Calculated properties

BaCdS2 [Pnma] was studied in r²SCANh, where its calculated bandgap energy equals 2.87 eV.

Within r2SCAN, RbSc5Te8 [C2/m] is found to have a D_calc of 4.91 g/cm³, an E_compound − E_competing phases of -7 meV per atom and an energy of cohesion of 4.26 eV/atom.

ZrFeSi [Pnma] was studied in the RPA on formation and cohesion (on r²SCAN's orbitals) (remark: from hcp Zr), where its compound formation energy from RPA total energies equals -0.695 eV/atom.

Within r2SCAN, Mn3Al10 [P63/mmc] is found to have a shear modulus μ of 70 GPa and an elastic modulus (E) of 171 GPa.

Within r²SCAN+rVV10, matlockite-type BaBrF is found to have a D_calc of 5.25 g/cm³, an E_compound − E_competing phases of -70 meV per atom and an energy of cohesion of 5.01 eV/atom. Experiment gives BaBrF (P4/nmm) a density of 4.96 g/cm³ (tetragonal).

Within r²SCAN+U+rVV10, gillardite (Cu3Ni(OH)6Cl2) is found to have a largest local moment of 1.71 μ_B, a μ_0M_s of 0.00 T and a lowest energy among non-FM spin configurations, referenced to FM of -12 meV per magnetic atom.

CaGe4O9 [C2] was studied in r2SCAN, where its D_calc equals 4.07 g/cm³, its E_compound − E_competing phases equals 242 meV per atom and its energy of cohesion equals 4.93 eV/atom. As measured, CaGe4O9 (hexagonal) has a density of 4.61 g/cm³.

scheelite-type DyNbO4 was studied in HSE06 (remark: 4f levels left out), where its calculated direct band gap equals 5.63 eV. Measurements on DyNbO4 (monoclinic fergusonite, C2/c) find a band gap of 4.9 eV (powder, 300 K, diffuse reflectance).

Within r2SCAN, a (010)-oriented YFe3Al9 surface [C2/m] is found to have a specific surface energy of 1.61 J m⁻².

The (110) surface of monoclinic Cu2GeS3 [Cc] was studied in r2SCAN, where its specific surface energy equals 0.44 J m⁻².

ilmenite NaBiO3 [R-3] was studied in r2SCAN, where its shear modulus μ equals 32 GPa and its elastic modulus (E) equals 82 GPa.

ErPSe4 [P-1] was studied in r2SCAN, where its bulk elastic modulus equals 14 GPa.

Within PBEsol, NdFe6Ga6 [Immm] (compare: mixture) (remark: 4f moments left out) is found to have a largest atomic magnetic moment calculated with the PBEsol functional of 1.91 μ_B.

CdGa4As4S [R3m] was studied in HSE06, where its calculated direct band gap equals 1.24 eV.

CaCu2Se2 [P-3m1] was studied in r2SCAN, where its enthalpy of formation equals -0.97 eV/atom.

GeAsSe [C2/m] was studied in r²SCAN+rVV10, where its bulk elastic modulus equals 27 GPa.

Within HSE06, K2BaSb2O7 [I4/mmm] is found to have a calculated direct band gap of 2.07 eV.

Fe3Pd4 [C2/m] was studied in r2SCAN, where its atomic volume equals 13.9 Å^3/atom.

Bi3IrO7 [Cmcm] was studied in r2SCAN, where its atomic volume equals 14.0 Å^3/atom.

Within HSE06, Hg2Cd2ZnTe5 [C2] is found to have a calculated bandgap energy of 1.00 eV.

V4O9 [Pnma] was studied in r²SCAN+U, where its shear modulus μ equals 46.5 GPa and its elastic modulus (E) equals 123 GPa.

MnSb4O12 [P1] was studied in HSE06, where its D_calc equals 6.09 g/cm³ and its E_compound − E_competing phases equals 69 meV per atom.

Cs2PdH6 [Fm-3m] was studied in HSE06, where its calculated bandgap energy equals 4.39 eV.

Within r2SCAN, Y3AlO6 [Cmc21] is found to have a bulk elastic modulus of 152 GPa.

Be2Si2AsP3 [C2] was studied in derived from diffusion Monte Carlo on cohesion (with LDA's fixed nodes) and from the RPA on formation and cohesion (on r²SCAN's orbitals), where its cohesive energy missed by the RPA equals 0.11 eV/atom.

Within r²SCAN+U, Sr4Mn3O10 [Cmce] is found to have a mass of O2 liberated in step 1 per unit mass of starting material of 2.0 %.

ScI2Cl [C2/m] was studied in r²SCAN+rVV10, where its enthalpy of formation equals -1.77 eV/atom.

a (121)-oriented GdScO3 surface [Pnma] was studied in r2SCAN, where its specific surface energy equals 1.34 J m⁻².

Ba2NF [R-3m] was studied in diffusion Monte Carlo on cohesion (with LDA's fixed nodes), where its E_coh (DMC) equals 4.31 eV/atom.

Within r2SCAN, SrB2C2 [I4/mcm] is found to have an atomic volume of 11.8 Å^3/atom.

Within r²SCAN+DMFT at 600 K with a fixed double counting, paramagnetic, CaCo3Si2 [Imma] is found to have a PM-state E_gap (DMFT) of 0.0 eV, a m*/m_DFT from DMFT of 1.33, a DMFT Sommerfeld coefficient per mole of formula units of 10.3 mJ/(mol K²), a maximum root-mean-square z component of the instantaneous local moment in DMFT of 1.30 μ_B and a largest dynamically screened local magnetic moment along a single axis in the paramagnetic phase (DMFT) of 0.18 μ_B.

Within r2SCAN, LaAgO2 [R-3m] is found to have an enthalpy of formation of -2.37 eV/atom.